{"compound": "EuSiF6", "space_group": "P4_2/mcm, No. 132", "method": "r²SCAN+rVV10", "remark": "the magnetic order is undecided", "maximum local magnetic moment [μB]": 6.75, "magnetic polarization J [T]": 0.82, "lowest energy among non-FM spin configurations, referenced to FM [meV per magnetic atom]": 0.0}
{"compound": "Ga2SrP2", "space_group": "P6_3/mmc, No. 194", "method": "r²SCAN", "theoretical bandgap [eV]": 0.4}
{"compound": "AgSrSF", "space_group": "P4bm, No. 100", "method": "r²SCAN+rVV10", "ρ_calc [g/cm³]": 5.50, "atomization energy per atom [eV/atom]": 4.57}
{"compound": "Ni3K4F12", "space_group": "I4/mmm, No. 139", "method": "r²SCAN+U", "average volume per atom [Å³/atom]": 13}
{"compound": "Ga4NaBr5", "space_group": "Cmcm, No. 63", "method": "r²SCAN+rVV10", "ΔH_f [eV/atom]": -0.7}
{"compound": "NaLa3Se5", "space_group": "P63/mcm", "method": "r²SCAN", "theoretical bandgap [eV]": 1.1}
{"compound": "TaTcO4", "space_group": "P-1", "system": "no spin", "method": "r²SCAN", "theoretical bandgap [eV]": 0.0}
{"compound": "TlNa2KBr4", "space_group": "Imma, No. 74", "method": "r²SCAN", "theoretical minimum direct band gap [eV]": 2.89}
{"compound": "L12 Ga3Lu", "method": "r²SCAN", "theoretical bandgap [eV]": 0.0, "measured": "band gap 0 eV (a metal, no gap)"}
{"compound": "Au2GdSi2", "space_group": "I4/mmm, No. 139", "method": "r²SCAN", "shear modulus G [GPa]": 52.5, "Young's modulus [GPa]": 138}
{"compound": "SnCdTl2Se4", "space_group": "I-42m, No. 121", "method": "HSE06", "theoretical bandgap [eV]": 1.1, "measured": "band gap 1.32 eV (300 K, optical absorption)"}
{"compound": "CsB3H8", "space_group": "Cmcm", "method": "r²SCAN", "ρ_calc [g/cm³]": 2.06, "signed distance to the hull of all other phases (positive above) [meV atom⁻¹]": 41, "atomization energy per atom [eV/atom]": 3.44}
{"compound": "VLiK2O4", "space_group": "C2/m, No. 12", "method": "PBE", "ΔH_f [eV/atom]": -2.3}
{"compound": "AuCs2IF8", "space_group": "Immm, No. 71", "method": "r²SCAN", "magnetic moment per atom [μB/atom]": 0.0}
{"compound": "Na2ZnTiO4", "space_group": "C2221", "method": "r²SCAN", "magnetic moment per atom [μB/atom]": 0.0}
{"compound": "ZrTl2Br6", "space_group": "Fm-3m, No. 225", "method": "HSEsol", "magnetic moment per atom [μB/atom]": 0.0}
{"compound": "CoMn2TcO6", "space_group": "P21/c", "method": "r²SCAN+U", "ΔH_f [eV/atom]": -1.7}
{"compound": "CsNaBiSb", "space_group": "P212121", "method": "r²SCAN+rVV10", "ΔH_f [eV/atom]": -0.5}
{"compound": "orthorhombic ZrSrO3", "space_group": "Pnma, No. 62", "method": "DD-r²SCANH with spin-orbit coupling", "theoretical bandgap [eV]": 6.3}
{"compound": "FeSi2", "space_group": "Fm-3m, No. 225", "method": "PBE", "ρ_calc [g/cm³]": 4.76, "signed distance to the hull of all other phases (positive above) [meV atom⁻¹]": 187, "atomization energy per atom [eV/atom]": 4.93, "density of states at the Fermi energy [per eV per atom]": 0.88, "measured": "FeSi2 (Cmce): density 4.74 g/cm³"}
{"compound": "Co3F8", "space_group": "C2/m", "method": "r²SCAN+U", "maximum local magnetic moment [μB]": 3.07, "magnetic polarization J [T]": 0.44, "lowest energy among non-FM spin configurations, referenced to FM [meV per magnetic atom]": -43}
{"compound": "LiCuC2N2", "space_group": "R-3m, No. 166", "method": "r²SCAN", "frequency of the most intense Raman mode above 50 cm⁻¹ [1/cm]": 2225, "Raman scattering efficiency of the strongest peak above 50 cm⁻¹ [10⁻⁹ per cm and steradian]": 443.9, "total Raman scattering efficiency above 50 cm⁻¹ (excluding LO modes) [10⁻⁹ per cm and steradian]": 603.9, "integrated intensity of the strongest Raman peak relative to the total above 50 cm⁻¹ (LO modes excluded) [%]": 74, "highest zone-centre vibrational wavenumber excluding the longitudinal-optical (LO) shift [1/cm]": 2225}
{"compound": "ZnNi4Np", "space_group": "F-43m, No. 216", "method": "r²SCAN", "magnetic moment per atom [μB/atom]": 0.0}
{"compound": "Mn3Pd2F10", "space_group": "P-421m", "method": "r²SCAN+U", "magnetic moment per atom [μB/atom]": 0.0}
{"compound": "Cu3SrO4", "space_group": "P4/mmm, No. 123", "method": "r²SCAN+rVV10", "remark": "the magnetic order is undecided", "magnetic moment per atom [μB/atom]": 0.0}
{"compound": "Lu2S2ICl", "space_group": "P2/c, No. 13", "method": "r²SCANh", "theoretical bandgap [eV]": 3.9}
{"compound": "S5O4", "space_group": "P1, No. 1", "method": "rev-vdW-DF2", "magnetic moment per atom [μB/atom]": 0.0}
{"compound": "AlGaAs2", "space_group": "R3m, No. 160", "method": "r²SCAN", "ΔH_f [eV/atom]": -0.5}
{"compound": "CaTi2O4-type Cr2MgO4", "method": "r²SCAN+U", "ρ_calc [g/cm³]": 4.87, "signed distance to the hull of all other phases (positive above) [meV atom⁻¹]": 97, "measured": "Cr2MgO4 (Fd-3m): density 4.43 g/cm³"}
{"compound": "CsGeBr2Cl", "space_group": "P3m1, No. 156", "method": "r²SCAN+rVV10", "ρ_calc [g/cm³]": 3.96, "signed distance to the hull of all other phases (positive above) [meV atom⁻¹]": -2, "atomization energy per atom [eV/atom]": 3.16}
{"compound": "Heusler ScCu2In", "space_group": "Fm-3m", "system": "(110) surface", "method": "r²SCAN", "γ_surf [J/m^2]": 1.4}
{"compound": "Co2TaScSb2", "space_group": "R3m, No. 160", "method": "PBE", "average volume per atom [Å³/atom]": 18}